When the neutral point defect Va$_{Hf}$ in HfZr$_3$Sb$_2$P$_2$ (P3m1, no. 156) (32-atom cell) is calculated with PBEsol, the mean density of states in a window of roughly ±0.4 eV centred on E$_F$ is 0.475 states/eV per atom. In the lab, CdVO3 (Pnma) shows a volume of 13.39 Å³/atom (diffraction). We ran r2SCAN+D3(BJ) on CdVO$_3$ (Pnma, no. 62) and found that its V/N is 13.2 A^3/atom.